DFT results

| Crystal | Space group | System | measured | Theory | Remark | Result |
|---|---|---|---|---|---|---|
| Al3In3P5As | P3m1 | - | - | DFT-PBEsol | doubtful | m_e* 0.16 m₀ |
| In2AlGaO6 | R3 | +2.4% biaxial strain in the (0001) plane, other dimensions held | - | PET-OMAD-S+D3(BJ) (machine-learned potential) | - | ΔE vs. the undeformed cell 18.77 meV per atom; mean in-plane stress (negative in compression) 11.06 GPa |
| InB5N5Sb | P3m1 | - | - | rVV10 | - | E_f -0.1 eV/atom |
| WSiC2 | P3m1 | - | - | DFT-PBEsol | without LO-TO splitting | ω_max(Γ) 828 cm⁻¹ |
| hexagonal-diamond Ge | P6_3/mmc | (0001) in-plane biaxial strain of -1% | unstrained Ge (Fd-3m): volume = 22.63 Å³/atom (diffraction) | GFN1-xTB (tight binding) | - | V/N 24 Å^3/atom |
| HfVS4 | - | sheet, -1.6% uniaxial strain in its plane, at right angles to a shortest lattice vector | - | DFT-HSE06 | - | computed band gap 0.0 eV |
| YScN2 | P2/m | - | - | DFT-HSE06 | - | computed band gap 0.9 eV |
| MnYLiO4 | Pnma | - | - | PBE+U | - | E_f -2.6 eV/atom |